Calculated properties

Crystal, Space group, System, Theory, Remark, Result, experiment
Ta2O5, Cmmm, +3.6% biaxial strain in the (100) plane, DD-RSH-CAM+SOC, -, calculated band gap Eg 4.5 eV, unstrained Ta2O5 (orthorhombic): band gap 4.1 eV
SrLiBi, P63/mmc, -, DFT-LDA, without LO-TO splitting, highest Γ-point phonon frequency 364 cm-1, -
SnSi2Ge2O9, C2, -, DFT (PBEsol), -, formation energy per atom -2.1 eV/atom, -
In5P2As2Sb, I-4m2, -, GFN1-xTB (tight binding), -, average volume per atom 29 Å^3/atom, -
SrMg2P2, I4/mmm, -, DFT (PBEsol), -, average volume per atom 22 Å^3/atom, -
Mg4MnSe2Te3, Imm2, -, PET-OMat-S (machine-learned potential), not the ground state, bulk modulus B0 39 GPa, -
BaZnGa2Si, I-4m2, -, BEEF-vdW, -, N(E) within ~0.2 eV of EF 0.340 states/eV per atom, -
Ti2NbAl5, Pmmm, -, HSE12s, -, calculated band gap Eg 0.0 eV, -
GaAl3PSb3, Pm, -, r2SCAN meta-GGA, doubtful, harmonic mean of the directional hole effective masses 0.312 m_e, -
Os3As2, P-3m1, -, rMS-RPBEl, -, average volume per atom 15 Å^3/atom, -
Sr3CaHg2Ge2, P-4m2, -, DFT (PBEsol), -, formation energy per atom -0.6 eV/atom, -
Na2PbSnCl6, R3, "-3% uniaxial strain along [0001], other dimensions held", AM05, -, E_strain 2.399 meV atom⁻¹; uniaxial stress σ (positive in tension) -0.719 GPa, -
HfZrSn2O8, Immm, -, DFT-LDA, -, calculated band gap Eg 2.2 eV, -
Rb2LiAlH6, P-3m1, -, PET-MAD-S 1.6 (machine-learned potential), -, single-crystal elastic constant C44 5.25 GPa; VRH Poisson's ratio 0.234; aggregate compressional wave velocity VP 3.692 km s⁻¹; transverse elastic wave velocity in the polycrystal 2.175 km s⁻¹; Debye characteristic temperature from elastic data 293.8 K, -
Al4SiC4, P63mc, +3% uniaxial strain along [1-100], r2SCAN meta-GGA, -, average volume per atom 11 Å^3/atom, "unstrained Al4SiC4 (P63mc): volume 11.20 Å³/atom (298 K, diffraction)"
anti-CdI2-type Ti2O, -, +4.5% shear strain between [11-20] and [1-100], PET-OMat-S (machine-learned potential), without LO-TO splitting, highest Γ-point phonon frequency 511 cm-1, -